Computed values

When ZnGeN2 (R3m) ((0001)-plane biaxial strain: -1.6%) is calculated with PBEsol (remark: without LO-TO splitting), the highest zone-center phonon frequency is 783 cm-1. In experiments on unstrained ZnGeN2 (Pna21), the highest zone-centre phonon is 785.9 cm⁻¹ (single crystal, polarized micro-Raman).
When a sheet of Bi is calculated with LDA (remark: without LO-TO splitting), the highest zone-center phonon frequency is 150 cm-1.
We ran PBEsol on AlNbO4 (I-4m2) (remark: without LO-TO splitting) and found that its highest zone-center phonon frequency is 699 cm-1.
We ran Stillinger-Weber (force field) on ordered Cd0.5Zn0.5Se (Pmc21) (remark: without LO-TO splitting) and found that its highest zone-center phonon frequency is 318 cm-1.
When AlSb (F-43m) is calculated with PBEsol (remark: without LO-TO splitting), the highest zone-center phonon frequency is 310 cm-1. Experiment gives it a highest zone-centre phonon of 319 cm⁻¹ (infrared reststrahlen reflectivity).
We ran r²SCAN+D3(BJ) on CsCl-type CsBr (Pm-3m) (under 1.5 GPa pressure) (remark: without LO-TO splitting) and found that its highest zone-center phonon frequency is 93 cm-1. Measurements on CsBr (Pm-3m) at ambient pressure find a highest zone-centre phonon of 76.39 cm⁻¹ (measured phonon dispersion).
When TlYS2 (R-3m) (using the TlBiS2 cell parameters) is calculated with PBEsol (remark: without LO-TO splitting), the highest zone-center phonon frequency is 251 cm-1.
When tetragonal WO3 (P4/ncc) is calculated with PBEsol (remark: without LO-TO splitting), the highest zone-center phonon frequency is 1060 cm-1.
When ordered HfS0.5Se1.5 (P3m1) ((0001)-plane biaxial strain: -1%) is calculated with PBE+D3(BJ) (remark: without LO-TO splitting), the highest zone-center phonon frequency is 307 cm-1.
When hcp Li (under +3.6% shear between [11-20] and [1-100]) is calculated with PET-OMat-S (machine-learned potential) (remark: without LO-TO splitting), the highest zone-center phonon frequency is 322 cm-1.
We ran PBE on CuPt-ordered In0.5Ga0.5P ((0001)-plane biaxial strain: +2%) (remark: without LO-TO splitting) and found that its highest zone-center phonon frequency is 332 cm-1. When unstrained In0.5Ga0.5P (alloy, F-43m) is measured, the highest zone-centre phonon is 372 cm⁻¹ (infrared transmission).
When GaInAlN3 (P3m1) is calculated with PET-OMat-S (machine-learned potential) (remark: without LO-TO splitting), the highest zone-center phonon frequency is 622 cm-1.
We ran PET-OMat-S (machine-learned potential) on CuCoAl (Pmmm) (remark: without LO-TO splitting) and found that its highest zone-center phonon frequency is 415 cm-1.
We ran r2SCAN on BiCuSeO (P4/nmm) (under 2.5 GPa pressure) (remark: without LO-TO splitting) and found that its highest zone-center phonon frequency is 433 cm-1.
We ran r2SCAN on NiAs-type TiS ((0001)-plane biaxial strain: +1.5%) (remark: without LO-TO splitting) and found that its highest zone-center phonon frequency is 344 cm-1.
When PtSTe (R3m) is calculated with optB88-vdW (remark: without LO-TO splitting), the highest zone-center phonon frequency is 229 cm-1.
We ran PET-MAD-S 1.6 (machine-learned potential) on Zr2MoN3 (P-3m1) (remark: without LO-TO splitting) and found that its highest zone-center phonon frequency is 560 cm-1.
When TlScF4 (P4/mmm) is calculated with PET-MAD-S 1.6 (machine-learned potential) (remark: without LO-TO splitting), the highest zone-center phonon frequency is 512 cm-1.
We ran MACE-MPA-0 (machine-learned potential) on D022 NbGa3 (under 10 GPa pressure) (remark: without LO-TO splitting) and found that its highest zone-center phonon frequency is 279 cm-1.
When GeCO4 (F-43m) is calculated with SevenNet-l3i5+D3(BJ) (machine-learned potential) (remark: without LO-TO splitting), the highest zone-center phonon frequency is 1181 cm-1.
When PbVCSn (P3m1) is calculated with PET-OMat-S (machine-learned potential) (remark: without LO-TO splitting), the highest zone-center phonon frequency is 532 cm-1.
When ordered CuCl0.5I0.5 (P3m1) is calculated with SevenNet-0 (machine-learned potential) (remark: without LO-TO splitting), the highest zone-center phonon frequency is 226 cm-1.
We ran r2SCAN on AlCd2 (I4/mmm) (remark: without LO-TO splitting) and found that its highest zone-center phonon frequency is 273 cm-1.
We ran GFN1-xTB (tight binding) on ordered AlP0.6As0.4 (R3m) (remark: without LO-TO splitting) and found that its highest zone-center phonon frequency is 431 cm-1.